HSE run on ZrAu5P (space group P4/mmm, no. 123) finished: calculated electronic band gap = 0.0 eV
r²SCAN run on Cd4Zn2Se2Te3S (space group P1, no. 1), (100) biaxial strain, ε = +2% finished: average volume per atom = 30 Å³/atom
PET-MAD-S 1.6 (machine-learned potential) run on Ta3W2Ru (space group P3m1, no. 156) finished: average volume per atom = 16 Å³/atom
r²SCAN run on SnGe3Si6 (space group R3m, no. 160), (0001) biaxial strain, ε = +2.4% finished: elastic strain energy = 14.65 meV per atom, avg. in-plane stress (+ = tension) = 4.210 GPa
DFT-LDA run on Na8SeO3 (space group Pm-3m, no. 221) finished: conduction-band effective mass = 0.27 m₀
HSE run on Rb2AuBr (space group Cmcm, no. 63) (remark: without LO-TO splitting) finished: highest Γ-point phonon frequency = 104 1/cm
r²SCAN run on YNaSe2 (space group P-3m1) finished: Tr(κ_L)/3 at 300 K = 3.519 W m-1 K-1, basal-plane (⊥ c) lattice thermal conductivity at T = 300 K = 4.640 W m-1 K-1, κ_L along the c axis at 300 K = 1.278 W m-1 K-1, mean κ_lat of the monoisotopic crystal at T = 300 K = 3.570 W m-1 K-1
HSE run on BeGa2SiN4 (space group I-42m) finished: conduction-band effective mass = 0.39 m₀
GGA-PBEsol run on Lu2Sc2N2O3 (space group Cm, no. 8) finished: average high-frequency dielectric constant = 5.838, n_avg (long-wavelength limit, mean over directions) = 2.416
r²SCAN run on Cu2Al3 (space group P-3m1, no. 164), +1% strain applied along the [11-20] axis finished: average volume per atom = 15 Å³/atom
HSE run on CaAl2O4 (space group P21/m, no. 11), -2.4% strain applied along the [100] axis finished: calculated electronic band gap = 6.8 eV
GGA-PBEsol run on Mg6CuAl (space group Amm2) (remark: doubtful) finished: near-Fermi-level density of states (DOS, window half-width ≈ 0.2 eV) = 0.311 states/eV per atom
M06-2X run on Sc2GaN3 (space group P21/m, no. 11) finished: calculated lowest direct bandgap = 4.739 eV
DFT-LDA run on double perovskite Sr2AlTaO6 (space group Fm-3m), -1.2% uniaxial strain along [001] finished: elastic strain energy = 1.575 meV per atom, tension-positive uniaxial stress = -3.747 GPa
SOGGA run on ZnHfN2 (space group R-3m, no. 166) finished: formation energy = -1.0 eV/atom
PBEsol+D3(BJ) run on RbLi2P (space group R-3m, no. 166) finished: conduction-band effective mass = 0.23 m₀
r²SCAN run on rock-salt CdO, +2.4% (001) biaxial strain, out-of-plane dimension fixed finished: calculated electronic band gap = 0.0 eV [expt.: unstrained CdO (Fm-3m): band gap 0.8 eV]
EV93 run on BaFeRhP2 (space group I-4m2, no. 119), -0.5% strain applied along the [001] axis finished: near-Fermi-level density of states (DOS, window half-width ≈ 0.2 eV) = 0.371 states/eV per atom
N12-SX run on SnPtS2TeSe (space group C2/m, no. 12), +1.2% strain applied along the [010] axis finished: calculated lowest direct bandgap = 1.220 eV
r²SCAN run on KAlSe2 (space group C2, no. 5) finished: formation energy = -1.3 eV/atom
HSE run on Ba2AgAuO4 (space group C2/m), +3.38% shear strain between [100] and [001] finished: minimum optical phonon frequency ω_min at the Γ point (imaginary modes negative) = 45.73 1/cm
SevenNet-l3i5 (machine-learned potential) run on Cu2ZnGeTe3Se (space group P1) finished: average volume per atom = 27 Å³/atom
MACE-MPA-0 (machine-learned potential) run on MgScRuCu (space group F-43m, no. 216) finished: minimum optical phonon frequency ω_min at the Γ point (imaginary modes negative) = 125.8 1/cm
rev-vdW-DF2 run on PtIr2Cu3 (space group P-6m2) finished: near-Fermi-level density of states (DOS, window half-width ≈ 0.2 eV) = 1.095 states/eV per atom